Computed values

formula, symmetry, method, remark, result, experiment
thallium indium sulfide, No. 166, DFT-r2SCAN, -, shear modulus 25.6 GPa; Young's modulus 66.4 GPa; Poisson's ratio ν 0.30; ρ 6.56 g/cm^3; incompressibility K 54.1 GPa; universal anisotropy factor AU 0.27, -
KPuF4, No. 123, r2SCAN+U, -, largest sphere-integrated spin magnetic moment 4.47 Bohr magnetons, -
Ba(NO2)2·H2O, No. 170, DFT-r2SCAN, -, cell volume per atom 12.8 A^3/atom, volume = 12.93 Å³/atom (diffraction)
C11H6ClO3P, No. 2, DFT-HSE06, -, "theoretical smallest direct band-gap energy Eg,dir 3.34 eV; theoretical band gap with SOC 3.34 eV", -
PbPtH2F8, No. 12, r2SCAN+rVV10, -, CBM effective mass 1.90 m_e, -
CuAlCr4Te8, No. 216, r2SCAN+rVV10, -, absolute value of the nuclear quadrupole coupling constant of aluminum 0.022 MHz; highest zero-field quadrupole resonance frequency of the Al nuclei 0.007 MHz; electric field gradient Vzz at Cr -0.76 ×10²¹ V/m²; η of the EFG at Cr 0.21; absolute value of the nuclear quadrupole coupling constant of chromium 2.75 MHz; highest zero-field quadrupole resonance frequency of the Cr nuclei 1.39 MHz, -
Tl2PmDyS4, No. 10, r2SCAN+rVV10, -, VB1–VB2 splitting 0.73 eV, -
Hf6CoCu, No. 139, DFT-r2SCAN, -, "ħω_p 2.62 eV; RMS Fermi velocity 2.82 ×10⁵ m/s; product of resistivity and mean free path 22.0 ×10⁻¹⁶ Ω m²; minimum unscreened plasma frequency 2.01 eV; ωp,max 2.87 eV; resistivity scaling figure of merit ρλ for the best axis 17.8 ×10⁻¹⁶ Ω m²", -
La3Ga4Al4, No. 71, DFT-r2SCAN, -, per-atom electron population of the occupied Ga(4p) states 2.3; occupied Ga 4p band center relative to the Fermi level -2.70 eV; per-atom electron population of the occupied Al(3p) states 2.0; occupied Al 3p band center relative to the Fermi level -3.07 eV, -
KAuZrS3, P21/m, r2SCAN shifted to the HSE06 gap, -, refractive index nb at 589 nm 2.67; index of refraction at 589 nm along a principal axis tilted 36° from a 2.82; refractive index n for 589 nm light polarised at 17° to the c axis 2.91, -
Al4SnTe7, Pmn21, r2SCAN+rVV10, -, VB1–VB2 splitting 0.00 eV, -
Ti4AuAlC2, No. 187, DFT-r2SCAN, -, cell volume per atom 13.8 A^3/atom, -
KCo(CO3)(PO4), No. 2, r2SCAN+U, -, average Bader volume per K atom 20.4 Å³; average Bader volume per Co atom 6.8 Å³; average Bader volume per C atom 3.1 Å³; average Bader volume per P atom 2.8 Å³; average Bader volume per O atom 14.3 Å³, -
BaCaCuGe2Si, Fmmm, DFT-r2SCAN, -, mean Bader charge on barium atoms 1.22 e; mean Bader charge on calcium atoms 1.44 e; mean Bader charge on copper atoms -0.44 e; mean Bader charge on germanium atoms -0.85 e; mean Bader charge on silicon atoms -0.52 e, -
Ba3ScAs3, No. 14, DFT-HSE06, -, "theoretical smallest direct band-gap energy Eg,dir 1.97 eV; theoretical band gap with SOC 1.92 eV", -
K3La2PrS6, No. 12, r2SCAN+rVV10, 4f levels left out, theoretical band gap Eg 2.79 eV, -
BaAg2Te2, P-3m1, DFT-HSE06, -, theoretical band gap Eg 1.81 eV, -
Lu2MgSe4, Fd-3m, r2SCAN + SOC, -, spin-orbit split-off energy 0.42 eV; spin-orbit-induced spin splitting in the valence band 0.00 meV; k-linear spin-splitting coefficient of the valence band 0.00 eV Å; conduction-band spin splitting 0.00 meV; spin-splitting coefficient αCB 0.00 eV Å, -
BaCuSb2, No. 63, r2SCAN+rVV10, -, lightness in the CIE L*a*b* color space 70; CIELAB red-green coordinate a* 4; CIE b* -1; chroma C* 4, -
Sc4Ir2PdZn, No. 166, DFT-r2SCAN, -, Fermi-level DOS projected onto Sc 3d orbitals (per eV per Sc atom) 0.48; Fermi-level DOS projected onto Ir 5d orbitals (per eV per Ir atom) 0.40; Fermi-level DOS projected onto Pd 4d orbitals (per eV per Pd atom) 0.29; Fermi-level DOS projected onto Zn 3d orbitals (per eV per Zn atom) 0.010, -
Y3CrPt12, P4/mmm, DFT-r2SCAN, "metallic, and in good metals electrons carry most of the heat", B/G 2.61; longitudinal sound velocity 4.22 km s⁻¹; transverse sound velocity 2.13 km s⁻¹; mean sound velocity vm 2.38 km s⁻¹; TD 278 K; minimum lattice thermal conductivity 0.72 W/m·K, -
Li2PmYS4, No. 10, r2SCAN shifted to the HSE06 gap, -, refractive index n at 589 nm for polarisation normal to (100) 2.38; refractive index nb at 589 nm 2.50; nc(589 nm) 2.50, -
AgIn2Bi, No. 160, r2SCAN+rVV10, -, shortest Ag–In distance 2.86 Å; shortest Ag–Bi distance 3.02 Å, -
Ti3ZnCN, No. 164, DFT-r2SCAN, -, average Bader volume per Ti atom 9.3 Å³; average Bader volume per Zn atom 21.3 Å³; average Bader volume per C atom 12.7 Å³; average Bader volume per N atom 11.5 Å³, -